DFT results

We ran DFT (LDA) on a 2D slab of TaMoS4 in Pmmn, no. 59 (layer number N = 1) (remark: doubtful: it includes the strain energy of another functional's geometry) and found that its ΔEf is -1.10 eV per atom. We ran DFT (PBE) on W3GeSi5 in Cm, no. 8 (remark: doubtful: it includes the strain energy of another functional's geometry) and found that its ΔEf is -0.23 eV per atom. When In2AlN3 in Cm, no. 8 is calculated with PBE+D3(BJ) (remark: doubtful: it includes the strain energy of another functional's geometry), the ΔEf is -0.44 eV per atom. When LaLuB12 in Fm-3m, no. 225 is calculated with PET-OMAD-S (machine-learned potential), the ΔEf is -0.26 eV per atom. When ordered In0.5Al0.5P in P3m1, no. 156 is calculated with PET-OMAD-S (machine-learned potential), the ΔEf is -0.36 eV per atom. We ran PET-OMat-S (machine-learned potential) on NbW2V3C3 in R3, no. 146 and found that its ΔEf is -0.38 eV per atom. When Y2FeCo3B4 in C222, no. 21 is calculated with MACE-MPA-0 (machine-learned potential), the ΔEf is -0.54 eV per atom. When YInGe2O7 in C2, no. 5 is calculated with DFT (PBEsol) (remark: doubtful: it includes the strain energy of another functional's geometry), the ΔEf is -2.16 eV per atom. We ran DFT (r2SCAN) on PdCuSn2 in R3, no. 146 and found that its ΔEf is -0.24 eV per atom. When Ba2CdAs2 in Cmc21 is calculated with DFT (r2SCAN), the ΔEf is -1.17 eV per atom. When K2Y2SO3 in Pm is calculated with DFT (PBEsol), the ΔEf is -2.56 eV per atom. We ran r2SCAN+rVV10 on TiSnSe4O12 in P-1, no. 2 (remark: doubtful: it includes the strain energy of another functional's geometry) and found that its ΔEf is -1.46 eV per atom. When LaY3Ta2Nb2O16 in C2 is calculated with DFT (PBEsol), the ΔEf is -3.29 eV per atom. We ran PET-OMat-S (machine-learned potential) on rock-salt TiN in Fm-3m and found that its ΔEf is -1.78 eV per atom. When it is measured, the formation enthalpy is -80 kcal/mol (298 K). We ran DFT (PBE) on Hf3Mo2WN6 in P3 and found that its ΔEf is -1.05 eV per atom. When CoAgAl in I4mm, no. 107 is calculated with DFT (PBE), the ΔEf is -0.08 eV per atom. We ran DFT (PBEsol) on PtPdGe2 in Pmc21, no. 26 and found that its ΔEf is -0.52 eV per atom. When α-tungstia in P4/nmm, no. 129 is calculated with WC (remark: doubtful: it includes the strain energy of another functional's geometry), the ΔEf is -2.16 eV per atom. Experiment gives WO3 (monoclinic, P21/c) a formation enthalpy of -842.7 kJ/mol (298 K). We ran WC on Heusler ScCu2In in Fm-3m (remark: doubtful: it includes the strain energy of another functional's geometry) and found that its ΔEf is -0.31 eV per atom. When Nb3Mo3Al2C4 in P-3m1, no. 164 is calculated with PBE+D2 (remark: doubtful: it includes the strain energy of another functional's geometry), the ΔEf is -0.37 eV per atom. When WSSe in P-3m1, no. 164 is calculated with MACE-MPA-0+D3(BJ) (machine-learned potential), the ΔEf is -0.76 eV per atom. When ordered In0.5Ga0.5ScO3 in R3, no. 146 is calculated with MACE-MPA-0 (machine-learned potential), the ΔEf is -2.73 eV per atom. When TiNi3-type ThPd3 in P63/mmc is calculated with rSCAN (remark: doubtful: it includes the strain energy of another functional's geometry), the ΔEf is -0.96 eV per atom. In experiments on it, the formation enthalpy is -344 kJ/mol (give or take 0.033, by high-temperature direct synthesis calorimetry). When In5NP3As in Imm2 is calculated with DFT (r2SCAN), the ΔEf is -0.23 eV per atom.